Calculated properties

compound	symmetry	theory	volume [Å³/atom]	observed
scheelite-type BaMoO4	I4_1/a, tetragonal	r²SCAN+rVV10	16.5	volume 16.67 Å³/atom (298 K, diffraction)